Computed values

| Formula | Space group | Theory | ΔHf [eV atom⁻¹] | observed |
|---|---|---|---|---|
| BeSnAsP | Cc | r²SCAN | -0.3 | - |
| Cd1 Hg1 Mg2 S4 | I-42m, No. 121 | r²SCAN+rVV10 | -1.1 | - |
| Na4 O6 Te1 Zn1 | C2, No. 5 | r²SCAN | -1.7 | - |
| corundum-type In2S3 | - | HSE | -0.6 | In2S3 (I41/amd): formation enthalpy = -355.6 kJ/mol, or -0.7371 eV/atom (298 K) |
| GdV6Sn6 | P6/mmm | r²SCAN | -0.3 | - |
| P2 Sr1 Zn2 | P-3m1, No. 164 | HSE | -0.8 | - |
| rhombohedral AgSbTe2 | - | r²SCAN+rVV10 | -0.1 | AgSbTe2 (Fm-3m): formation enthalpy = -44.5 kJ/mol (298 K, EMF) |
| Ca3 O11 Ta6 | P-3m1, No. 164 | r²SCAN+rVV10 | -2.8 | - |
| Ge4 Se1 Sn1 Te4 | R3m, No. 160 | r²SCAN+rVV10 | -0.1 | - |
| Al2 Se3 | Cc, No. 9 | r²SCAN+rVV10 | -1.0 | formation enthalpy = -569 kJ/mol (298 K, thermochemical tables) |
| Ba2 Ca1 Mg2 O16 Si4 Sr3 | P3m1, No. 156 | r²SCAN | -3.3 | - |
| Cs6 F8 Pb1 | R-3, No. 148 | PBE0 | -2.6 | - |
| Ag1 Hf1 Rb1 Se3 | Cmcm, No. 63 | r²SCAN | -1.2 | - |
| Na1 Sb1 | P2_1/c, No. 14 | r²SCAN | -0.5 | formation enthalpy = -62.75 kJ/mol (298.15 K, National Bureau of Standards selected value) |
| Ba1 Cu8 P4 | I4/m, No. 87 | r²SCAN | -0.4 | - |
| Bi1 Y1 Zr2 | Cmcm, No. 63 | r²SCAN | -0.6 | - |
| CaSnO3 | R-3 | r²SCANh | -2.5 | - |
| Bi2 Cl1 O4 Tm1 | P4/mmm, No. 123 | r²SCAN+rVV10 | -2.3 | - |
| O11 Ta2 W2 | R-3m, No. 166 | r²SCAN+D4 | -2.7 | - |
| Ni3 S3 Sr1 | P6_3/m, No. 176 | r²SCAN+rVV10 | -0.9 | - |
| Ba1 Te3 Zr1 | Pnma, No. 62 | r²SCAN | -1.5 | - |
| Ba3 P4 | Fdd2, No. 43 | r²SCAN+rVV10 | -1.2 | - |
| Ga1 In3 Sr1 | I4mm, No. 107 | r²SCAN | -0.4 | - |
| Ba1 Ga3 Rh2 | Cmcm, No. 63 | r²SCAN | -0.7 | - |
| La2 Ni4 Si3 Zn1 | P4mm, No. 99 | r²SCAN | -0.6 | - |
| C3 Hf2 Zr1 | P-3m1, No. 164 | r²SCAN | -1.1 | - |
| Ta3GaN | Cmcm | r²SCAN | -0.7 | - |
| Ge1 In1 O3 | P-31m, No. 162 | HSEsol | -1.7 | - |
| Ag1 Al1 Hg2 Te4 | I-42m, No. 121 | r²SCAN+rVV10 | -0.3 | - |
| Ba4 I3 S1 | R-3m, No. 166 | r²SCAN | -1.8 | - |
| BiPd2Te3 | P3m1 | r²SCAN+rVV10 | -0.3 | - |
| NiAs-type IrSn | - | r²SCAN | -0.3 | - |